Calculated properties

[phonons alone in r²SCAN, at 300 K] Be₆C₄Sc (R3̄m): electron mean free path λ at 300 K (r2SCAN) = 15.8 nm
[r²SCAN] O₃W (P6), temperature: 300: lattice thermal conductivity along the c axis at 300 K (BTE, r2SCAN) = 7.44 W/(m·K)
[r²SCAN+rVV10] Al₂GeSb₄Zn (Pmn2₁): mass per unit volume = 4.92 g/cc, formation energy with respect to competing phases = 28 meV/atom, E_coh per atom = 3.16 eV atom⁻¹
[rev-vdW-DF2] BeFMgN (R3̄m): magnetic moment = 0.0 μB per atom
[strained cells' levels (r²SCAN, without spin-orbit coupling)] BrIZr (R3m), temperature: 900, bands: hse06, carriers: holes, doping: 19: DP constant for holes = 0.6 eV
[AMSET (on r²SCAN's bands)] Be₂SSe (Pmn2₁), wavelength: 248, thickness: 2000, diameter: 50, bias: 3, gap: HSE06, bands: semilocal: photodiode electron mobility μn = 549.6 cm²/Vs, mobility μp of holes in the photodiode material = 252.6 cm²/Vs
[r²SCAN+D4] Cl₂Zr (P6₃/mmc): magnetic moment = 0.0 μB per atom
[r²SCAN] Al₃Be₂Mn₂Rh₅Se₁₆ (P2/m): compression modulus = 86 GPa
[r²SCAN] K3Na2AlGe2S8 (P1): mass per unit volume = 2.20 g/cc, formation energy with respect to competing phases = 53 meV/atom, E_coh per atom = 3.60 eV atom⁻¹
[r²SCAN] B₃BeMn (P2/m): shear modulus = 200 GPa, elastic modulus (E) = 468 GPa
[PBEsol] Fe₄HfMn (F4̄3m): minimum eigenvalue of the electron-phonon resistivity tensor ρe-ph at 300 K = 19.15 μΩ·cm, average transport spin polarization P (phonon scattering only) = -13 %, absolute value of the average spin polarisation of the phonon-limited current = 13 %, max. current spin polarization P_max over all directions (e–ph scattering only) = 13 %
[r²SCAN] Mn3SnGe2 (P6/mmm), (0001) surface: surface energy = 1.2 J/m2
[r²SCAN+rVV10] GeHg₂Se₄ (I4̄): calculated direct band gap = 0.75 eV [measured: band gap = 1.17 eV (powder, UV-vis diffuse reflectance)]
[r²SCAN+U] AgAuCs₄Ni₂O₈ (Cm): compression modulus = 32 GPa
[r²SCAN] Al₅O₁₈RhTe₃ (Cmm2): mass per unit volume = 5.67 g/cc, formation energy with respect to competing phases = 5 meV/atom, E_coh per atom = 5.16 eV atom⁻¹
[isotropic Eliashberg theory in PBEsol] C₃N₂Nb₂Ti₃ (R3̄m): isotropic Eliashberg Tc = 6.7 K
[the Bethe-Salpeter equation for an X-ray absorption spectrum (on r²SCAN's bands)] F₃P (Cm): P K-edge XANES first-peak cross section (BSE) = 1.25 Mb
[r²SCAN] HgSrZn₄ (101̄0) (P6̄m2): surface energy = 0.8 J/m2
[r²SCAN] GaSiY (P6̄m2): average volume per atom = 20 Å³ per atom
[r²SCAN] filled skutterudite BaFe₄P₁₂: mass per unit volume = 4.96 g/cc, formation energy with respect to competing phases = 83 meV/atom, E_coh per atom = 4.04 eV atom⁻¹, density of states at the Fermi level = 0.28 per eV per atom
[the Boltzmann equation for a metal (on r²SCAN's electron-phonon coupling, with PBEsol's spin-orbit correction)] ScHfAu4 (P4/mmm), spin-orbit: if heavy: ρph(300 K) from r2SCAN with any SOC correction = 19.20 μΩ·cm, minimum eigenvalue of the electron-phonon resistivity tensor ρe-ph at 300 K = 13.32 μΩ·cm, ratio of the largest to the smallest principal resistivity = 12.33, electron mean free path λ at 300 K (r2SCAN, with any SOC correction) = 13.2 nm, τ_Drude (300 K, r2SCAN, SOC-corrected where applicable) = 19.8 fs, line resistivity at 8 nm linewidth and 300 K (square cross-section, r2SCAN with any spin-orbit coupling correction) = 24.8 μΩ·cm
[PBEsol with the coupling to phonons] V3CoBe3B2 (P-62m): electronic specific heat coefficient γ = 18.47 mJ/(mol K²)
[Ziman's formula (on r²SCAN's electron-phonon coupling, with PBEsol's spin-orbit correction)] C₃Ta₄ (P6₃/mmc), spin-orbit: if heavy: d ln ρe-ph/dT at T = 300 K (r2SCAN, SOC-corrected where applicable) = 0.426 % per K
[HSE06] BaMgO₆Pt₂ (Cmcm): calculated direct band gap = 4.08 eV
[r²SCAN] GePb₂S₄Sn (112̄0) (R3m): surface energy = 0.2 J/m2
[PBEsol] Tc₂VW (311) (Fm3̄m): WF = 4.1 eV
[r²SCAN] Ba₂Hf₅O₁₈Ra₄Ti (P3̄m1): calculated direct band gap = 3.15 eV
[r²SCAN] B₂₂P₃Se₄ (P3̄m1): average volume per atom = 11 Å³ per atom
[r²SCAN] N₇Sc₃Ti₄ (123̄2) (R3): surface energy = 1.4 J/m2
[r²SCAN] Ag₃FeMn₂ (P4/nmm): compression modulus = 100 GPa
[PBEsol] AuCdPd₂ (P4/mmm): electrical resistivity of a square nanowire 8 nm wide at 300 K (with SOC) = 17.0 μΩ·cm
[Boltzmann equation in PET-MAD, on a structure that the potential relaxed and DFT didn't] Li₃Ta₃Te₁₀W₂ (Cm), temperature: 300: average κL at 300 K (MLIP, BTE) = 1.99 W/(m·K), mean lattice contribution to the thermal conductivity at 300 K with all elements monoisotopic (Boltzmann equation, machine-learnt potential) = 2.00 W/(m·K), average fractional linewidth Γ/ω at T = 300 K from the phonon BTE with an ML potential = 5.06 %, fractional contribution of the wave-like channel to κph at T = 300 K from the BTE using a machine-learning potential (MLP) = 8.61 %, four-phonon scattering fraction for heat-carrying phonons at 300 K (BTE, MLIP) = 9.9 %, MLIP-BTE mean free path Λ50 at 50% thermal conductivity accumulation at 300 K = 16.7 nm